dhcp aluminium (P63/mmc, no. 194), +2.25% (0001) biaxial strain by PET-MAD-S 1.6 (machine-learned potential) => mean atomic volume 16.4 Å3/atom [observed: unstrained Al (Fm-3m): volume 16.60 Å³/atom (diffraction)]
TiSb3P (Pm) by PBEsol => mean atomic volume 23.3 Å3/atom
Hf2TiSe4Te2 (Cm, no. 8) by rev-vdW-DF2 => mean atomic volume 25.7 Å3/atom
hexagonal vanadium disilicide, -2% [0001] uniaxial strain by PBEsol => mean atomic volume 12.3 Å3/atom [observed: unstrained VSi2 (P6422): volume 12.82 Å³/atom (diffraction)]
In3Ga4Sb3As4 (R3m, no. 160), under 3 GPa by PBEsol => mean atomic volume 26.3 Å3/atom
Ta2V2Cr7FeMo4 (I-42m) by r2SCAN (remark: doubtful) => mean atomic volume 14.1 Å3/atom
MgCuSSe (R3m) by r2SCAN => mean atomic volume 21.5 Å3/atom
Ba3Au4In2 (C2/m, no. 12), -0.8% [010] uniaxial strain by PBEsol => mean atomic volume 28.2 Å3/atom
Cs2K2CdAsP (R-3m, no. 166), ordered, space group R-3m, 100% unlike pairs by PBEsol => mean atomic volume 40.8 Å3/atom
Fe3Ni (P2/m, no. 10), +1% [100] uniaxial strain by MEAM (force field) => mean atomic volume 11.7 Å3/atom
ordered Ca0.5Sr0.5TiO3 (I-42m, no. 121), under 4 GPa by optB88-vdW => mean atomic volume 11.5 Å3/atom
fcc elemental gallium by MACE-MPA-0 (machine-learned potential) => mean atomic volume 18.8 Å3/atom [observed: Ga (Cmcm): volume 18.68 Å³/atom (257 K, diffraction)]
In2CrO6 (I-42m, no. 121) by PBEsol => mean atomic volume 12.2 Å3/atom
NbRu4Al (F-43m, no. 216) by PET-OMat-S (machine-learned potential) => mean atomic volume 15.4 Å3/atom
PdCo3B2 (Fmm2) by r2SCAN => mean atomic volume 9.5 Å3/atom
MgNiO2 (P4/mmm, no. 123) by MACE-MPA-0 (machine-learned potential) => mean atomic volume 9.6 Å3/atom